When SnPt2Rh [P4/mmm] ([110] axis strained uniaxially by +2.4%) is calculated with DFT (r2SCAN), the volume is 16 Å³ per atom.
We ran DFT-LDA on barium disilicide (BaSi2) [P6/mmm] ([11-20] axis strained uniaxially by +1%) (remark: without LO-TO splitting) and found that its highest zone-center phonon frequency is 438 cm⁻¹. Experimentally, BaSi2 (orthorhombic, Pnma) has a highest zone-centre phonon of 486 cm⁻¹ (film, Raman microscopy).
We ran DFT (PBEsol) on Sn2Ge2STe3 [R3m] (-1.5% biaxial strain in the (0001) plane) (remark: without LO-TO splitting) and found that its highest zone-center phonon frequency is 207 cm⁻¹.
When indium phosphate (InPO4) [F-43m] is calculated with hybrid DFT (HSE06), the mean electron effective mass is 0.52 electron masses.
We ran PET-OMat-S (machine-learned potential) on Ta2WMo2 [I4mm] and found that its bulk modulus is 238 GPa.
We ran hybrid DFT (HSE06) on Ga3CuSr2 [Pmm2] (remark: doubtful: it includes the strain energy of another functional's geometry) and found that its formation energy is -0.4 eV per atom.
We ran DFT (PBEsol) on Bi2Mg2S4BrCl [Cm] and found that its mean electron effective mass is 0.41 electron masses.
We ran DD-RSH-CAM on RhKCs2H6 [Fm-3m] and found that its calculated smallest direct gap is 5.702 eV.
When tetragonal YNbO4 [I41/a] (+1.5% uniaxial strain along [001]) is calculated with DD-RSH-CAM+SOC, the calculated smallest direct gap is 7.010 eV. In the lab, unstrained YNbO4 (C2/c) shows an optical gap of 4.4 eV (luminescence excitation spectrum).
We ran MACE-MPA-0 (machine-learned potential) on InYCO [R-3m] and found that its shear modulus (Hill average) is 54.22 GPa, its Young's modulus (Hill average) is 142.0 GPa, its elastic constant C11 is 213.7 GPa, its elastic constant C12 is 77.48 GPa, its elastic constant C13 is 81.51 GPa and its elastic constant C33 is 209.0 GPa.
When Li2ZrCl6 [R-3] is calculated with MGGAC (remark: doubtful), the mean electron effective mass is 3.56 electron masses.
When Hf2Ti2O [P4/mmm] (-1% uniaxial strain along [110]) is calculated with DFT (r2SCAN), the calculated band gap is 0.0 eV.